DFT results

compound; symmetry; case; experiment; method; remark; result
monoclinic SSb4SeTe4; Pm, No. 6; -; -; PET-OMat-S+D3(BJ) (machine-learned potential); -; average volume per atom 29.5 Å³/atom
monoclinic MnPt2Se6 (manganese platinum selenide); C2/m, No. 12; two-dimensional crystal, layer count 1; -; rVV10; -; cleavage energy Ecl 0.41 J/m^2
hexagonal Ta2WMoSe8 (tantalum tungsten molybdenum selenide); P-6m2, No. 187; -; -; r2SCAN+rVV10; -; "unit cell dimension a 3.378 Å; unit cell dimension c 26.05 Å"
rhombohedral Ca2BiI (calcium bismuth iodide); R-3m, No. 166; neutral V_I center, 28-site supercell, all Δμ = 0 relative to the elemental phases; -; PET-OMat-S (machine-learned potential); -; formation energy 3.38 eV
reidite (zirconium orthosilicate); I41/a, No. 88; Zn_Si center, 1 out of 8; -; DFT (r2SCAN); -; "cell spin magnetic moment 2 μ_B; maximum local spin moment 0.274 μ_B"
MgPtPdAl; F-43m; (110) surface, 4.4 Å film; -; mBEEF; -; DOS within ~0.2 eV of EF 0.446 states/eV per atom
stannite Cu2ZnSiTe4; I-42m; -; band gap = 1.47 eV (stannite, 300 K, direct); r2SCAN+D3(BJ)-ATM; -; "calculated widest DOS gap near the Fermi level EF 0.499 eV; calculated energy separation between the highest filled and lowest empty states 0.499 eV"
tetragonal Mg-Sc-Pd-Pt compound Mg2Sc2Pd3Pt9; I4/mmm, No. 139; -; -; DFT (LDA); doubtful: it includes the strain energy of another functional's geometry; ΔE_mix vs. P4/mmm MgScPd6 and P4/mmm MgScPt6 -1.191 meV atom⁻¹
tetragonal Ba-Ca-La-Rh compound BaCaLa2Rh; P4/mmm, No. 123; neutral O_i center, supercell of 30 atoms; -; DFT (r2SCAN); -; maximum host-atom displacement 0.274 Å
6R-TaSe2; R3m; -; -; rev-vdW-DF2; -; DOS within ~0.4 eV of EF 0.558 states/eV per atom
aluminium oxychloride (AlOCl); -; neutral V_Cl center in a sheet, 24-site supercell, all Δμ = 0 relative to the elemental phases; -; hybrid DFT (HSE06); doubtful: it includes the strain energy of another functional's geometry; formation energy 3.78 eV
K2ZnO2; Ibam; Rb substituting for K, 1 in 12; -; DFT (r2SCAN); -; "unit cell dimension a 5.974 Å; cell length b 10.49 Å; unit cell dimension c 5.384 Å; ⟨d⟩ from the doped site to its 10 NNs 3.039 Å; volumetric strain based on volume per atom 1.046 %"
(100)-oriented tetragonal Mn-Co compound Mn3Co surface; I4/mmm, No. 139; t_film = 3.5 Å; -; DFT-PBEsol; -; work function Φ 3.89 eV
rhombohedral Cd2Mg2Se3Te; R3m, No. 160; neutral Cu_i center, 32-site supercell, all Δμ = 0 relative to the elemental phases; -; DFT (r2SCAN); -; formation energy 2.08 eV
tetragonal Nb-Mo-Cu compound Nb2MoCu; P4/mmm, No. 123; neutral Cu_Nb center, supercell of 32 atoms; -; DFT (r2SCAN); -; DOS within ~0.4 eV of EF 0.735 states/eV per atom
stannite Cu2GeHgS4; I-42m, No. 121; Pb_Cu center, 1 out of 8; undoped Cu2GeHgS4 (high-temperature orthorhombic, Pmn21): band gap = 1.6 eV; DFT (r2SCAN); -; "calculated widest DOS gap near the Fermi level EF 0.288 eV; calculated energy separation between the highest filled and lowest empty states 0.000 eV"
trigonal dimolybdenum carbide (Mo2C); P-31m, No. 162; Hf_Mo center, 1 out of 18; -; DFT (r2SCAN); -; DOS within ~0.4 eV of EF 0.586 states/eV per atom
rhombohedral CaClNSr; R3m, No. 160; -; -; hybrid DFT (HSE06); doubtful; hole eff. mass (directional harmonic avg.) 2.691 m_0
V3N2; R-3c; (0001) surface, 7.1 Å film; -; DFT (r2SCAN); -; E_surf 2.87 J/m^2
orthorhombic Ag2Te3 (silver telluride); Immm, No. 71; -; -; r2SCAN+D3(BJ); -; DOS within ~0.2 eV of EF 0.252 states/eV per atom
orthorhombic Zr2Ir3PtSi4 (zirconium iridium platinum silicide); C222, No. 21; -; -; hybrid DFT (HSE06); -; DOS within ~0.4 eV of EF 0.273 states/eV per atom
tetragonal V-Mo-Au compound V2MoAu; P4/mmm, No. 123; -; -; PET-OMat-S (machine-learned potential); -; "elastic modulus C44 64.60 GPa; isotropic Poisson ratio (VRH) 0.351; longitudinal sound velocity vl (polycrystalline) 4.919 km s⁻¹; shear sound speed (polycrystalline) 2.354 km s⁻¹; Debye characteristic temperature from elastic data 318.7 K"
trigonal C3Si2Ti; P3m1, No. 156; neutral H_i center, 54-site supercell, all Δμ = 0 relative to the elemental phases; -; DFT (r2SCAN); -; formation energy 0.91 eV
monoclinic Ge3Si4Sn5; Pm, No. 6; P_Si center (next to 2 Ge and 2 Si), 1 out of 8; -; v2-sregTM; -; DOS within ~0.4 eV of EF 0.168 states/eV per atom
orthorhombic HfTi3Ta4Si4 (hafnium titanium tantalum silicide); Amm2, No. 38; -; -; DFT-PBEsol; -; "DOS within ~0.4 eV of EF 0.562 states/eV per atom; ΔE_mix vs. I4/mmm TiTaSi and I4/mmm HfTaSi 10.07 meV atom⁻¹"
monoclinic Nb4WSe10 (niobium tungsten selenide); Cm, No. 8; neutral V_Se center (site 3 of 10), supercell of 45 atoms; -; rev-vdW-DF2; -; DOS within ~0.4 eV of EF 0.656 states/eV per atom
tetragonal Co2ZrSi2 (cobalt zirconium silicide); I4/mmm, No. 139; Sr_Zr center, 1 out of 5; -; rSCAN; doubtful: it includes the strain energy of another functional's geometry; substitution energy 2.38 eV
tetragonal Au4InBiSb2 (gold indium bismuth antimonide); I4/mmm, No. 139; Ag_Bi center, 1 out of 4; -; GAM; doubtful: it includes the strain energy of another functional's geometry; substitution energy 0.38 eV
tetragonal Sr-La-Ag compound SrLa2Ag; P4mm, No. 99; neutral V_La center (next to 4 Ag, 8 La and 1 Sr), 32-site supercell, all Δμ = 0 relative to the elemental phases; -; PET-OMat-S (machine-learned potential); -; formation energy 1.13 eV
trigonal bismuth selenobromide (BiSeBr); P3m1, No. 156; two-dimensional crystal, layer count 1; BiSeBr (Pnma): smallest direct gap = 1.54 eV (film, room-temperature photoluminescence peak); sX-LDA; -; "calculated direct band gap 2.322 eV; hole eff. mass (directional harmonic avg.) 0.886 m_0"
trigonal ZrTa3Al2C2 (zirconium tantalum aluminum carbide); P3m1, No. 156; (11-20) surface plane, t_film = 4.7 Å; -; DFT-PBEsol; -; E_surf 2.78 J/m^2
(11-20)-oriented trigonal Hg2STe2Zn surface; P3m1, No. 156; t_film = 8.7 Å; -; DFT (r2SCAN); -; E_surf 0.16 J/m^2